| Formula | Space group | Case | Method | Remark | Result | lab value |
|---|---|---|---|---|---|---|
| Sn2GeSi3N8 | R3m | In substituting for Sn (6-fold site), 1 in 4 | LDA | - | calculated widest DOS gap near the Fermi level EF 1.185 eV; calculated HOMO-LUMO energy gap ΔEHL 0.000 eV | - |
| ScAgSnS4 | Imma | Ge substituting for Sn, 1 in 4 | HSE06 | doubtful | calculated widest DOS gap near the Fermi level EF 0.770 eV | - |
| CuBS2 | I-42d | Zr substituting for Cu, 1 in 10 | DSH | doubtful: the moment doesn't fit the electron count, so bands are partly filled on this k-mesh | calculated widest DOS gap near the Fermi level EF 1.529 eV; calculated HOMO-LUMO energy gap ΔEHL 0.000 eV; net spin magnetisation per cell 1.75 Bohr magnetons; max. atomic spin moment ms 1.055 Bohr magnetons | CuBS2 (I-42d): optical gap = 3.61 eV (at an unstated temperature, by diffuse reflectance, on a powder) |
| Cu3PS2Se2 | #31 | selenium-site tellurium (Te_{Se}) (site 1 of 2), 1 in every 8 substituted | PBEsol+D3(BJ) | - | calculated widest DOS gap near the Fermi level EF 0.320 eV; calculated HOMO-LUMO energy gap ΔEHL 0.320 eV | - |
| Mo4SSeTe6 | #8 | neutral selenium antisite on the tellurium site (Se_{Te}) (site 3 of 6), 24 atoms/cell | HSE06 | - | calculated widest DOS gap near the Fermi level EF 0.695 eV; calculated HOMO-LUMO energy gap ΔEHL 0.695 eV | - |
| barium zirconium nitride BaZrN2 | #122 | nitrogen-site carbon (C_{N}), x_C = 6.25% | GW (G₀W₀@r²SCAN) | - | calculated widest DOS gap near the Fermi level EF 1.473 eV; calculated HOMO-LUMO energy gap ΔEHL 0.663 eV | undoped BaZrN2 (P4/nmm): band gap = 1.97 eV (polycrystal, optical absorption edge) |
| MnIn2GeO6 | #146 | - | HSE06 | doubtful | calculated widest DOS gap near the Fermi level EF 1.826 eV | - |
| WMo3S3Se5 | #6 | sulfur-site chlorine (Cl_{S}) (site 1 of 3), 1 in every 6 substituted | HSE06+D3(BJ) | - | calculated widest DOS gap near the Fermi level EF 0.820 eV; calculated HOMO-LUMO energy gap ΔEHL 0.000 eV | - |